First-principles data

SrPdPtGa2 (P4/nmm) | r²SCAN | average partial charge on strontium by Bader partitioning: 1.42 e | average partial charge on palladium by Bader partitioning: -1.05 e | average partial charge on platinum by Bader partitioning: -1.00 e | average partial charge on gallium by Bader partitioning: 0.31 e
L21 HoAu2In | r²SCAN | average volume per atom: 21 Å3/atom [measured: volume 20.27 Å³/atom (diffraction)]
C20H30MnN16O4S2 (P-1, #2) | HSE06 | calculated direct band gap: 2.95 eV
LaPdCu2Ga2 (Cmmm) | r²SCAN | worst-axis resistivity scaling figure of merit ρ_0 × λ: 15.9 ×10⁻¹⁶ Ω m²
Ag4In3 (I4/mmm, #139) | r²SCAN | real part of the relative permittivity at 633 nm: -20 | ε″(633 nm): 20
BaSi2TeO8 (C2/m, #12) | r²SCAN | tellurium electric field gradient (V_zz): 4.61 ×10²¹ V/m² | η_Q(Te): 0.46
AcFeCoSi2 (I-4m2, #119) | r²SCAN | D(E_F) with spin-orbit interaction: 0.54 per eV per atom
C30H30N6O4 (P-1, #2) | r2SCAN+rVV10 | mean atoms-in-molecules (AIM) basin volume for C: 9.2 Å3 | mean atoms-in-molecules (AIM) basin volume for H: 5.8 Å3 | mean atoms-in-molecules (AIM) basin volume for O: 13.7 Å3 | mean atoms-in-molecules (AIM) basin volume for N: 18.1 Å3